Computed values

With DFT-PBE, we obtain for the silver copper tin germanide Ag3Cu3SnGe [Pmm2, No. 25] a volume of 16 Å^3/atom. Calculations on Al5P4As [Imm2] (-2% uniaxial strain along [100]) with PET-MAD-S 1.6 (machine-learned potential) yield a volume of 21 Å^3/atom. With rev-vdW-DF2, we obtain for Cl2 Cr2 O1 Te1 [Pmm2, No. 25] a calculated density of 3.945 g cm⁻³, a mean distance to the closest neighbouring atom of 2.241 Å, an a of 3.158 Å, a b-axis length of 5.619 Å, a c lattice constant of 7.555 Å and a mean Cl-site bond distance (CN = 2) of 2.343 Å. With CHGNet 0.3.0+D3(BJ) (machine-learned potential), we obtain for cadmium telluride (remark: without LO-TO splitting) a highest-frequency Γ mode without LO–TO splitting of 115 cm-1. Experimentally, it has a highest zone-centre phonon of 141 cm⁻¹ (Raman scattering). With MACE-MPA-0 (machine-learned potential), we obtain for Ge1 Ni4 Si3 Ti4 [Pm, No. 6] a volume of 13 Å^3/atom. Calculations on As2 Mg4 S1 [P3m1, No. 156] (25% unlike-species pairs, P3m1 ordering) with DFT (r2SCAN) (remark: doubtful: it includes the strain energy of another functional's geometry) yield a formation energy from the elements of -0.7 eV/atom. With DFT-PBEsol, we obtain for Ge2 Hf1 O6 Zr1 [P4/mmm, No. 123] (remark: doubtful: it includes the strain energy of another functional's geometry) a formation energy from the elements of -2.2 eV/atom. Calculations on the scandium lead hafnium oxide Sc2PbHfO6 [R-3, No. 148] (P = 3 GPa) with DFT-PBE yield a calculated bandgap energy of 3.3 eV. Calculations on a sheet of Sc2 Se1 Te2 (in-plane uniaxial ε = +2.4%, ⊥ shortest lattice translation, other dimensions kept constant) with DFT-PBEsol yield a mean distance to the closest neighbouring atom of 2.771 Å, a separation of the outermost nuclei along the surface normal of 6.565 Å, a shortest bond length from Sc to its first coordination sphere of 2.620 Å and a maximum distance from Sc to its first-shell neighbors of 3.029 Å. Calculations on a sheet of WMoSe4 with PBE0 yield a calculated bandgap energy of 2.7 eV. Calculations on C1 Cr1 Nb1 Si1 [R3m, No. 160] with DFT-PBEsol yield a formation energy from the elements of -0.3 eV/atom. With rev-vdW-DF2, we obtain for scandium nitride [P63/mmc, No. 194] an energy relative to the rock-salt phase of 345.3 meV per atom. Calculations on a sheet of Bi2 O1 Se2 with PBE+D3(BJ) yield an ionization energy of 5.3 eV. With PET-MAD-S 1.6 (machine-learned potential), we obtain for TaPI [P-6m2] (P-6m2 order with 5% unlike pairs) (remark: doubtful: it includes the strain energy of another functional's geometry) a formation energy from the elements of -0.3 eV/atom. Calculations on Mn2Fe3 intermetallic [Fmmm, No. 69] with optB88-vdW (remark: doubtful: it includes the strain energy of another functional's geometry) yield a formation energy from the elements of 0.1 eV/atom. Calculations on α-quartz germanium dioxide [P3221, No. 154] (P = 3 GPa) with HSE06@PBE yield a calculated lowest direct band-gap energy E_dir of 5.408 eV. When GeO2 (hexagonal, quartz type, P3121) at ambient pressure is measured, the band gap is 6.6 eV.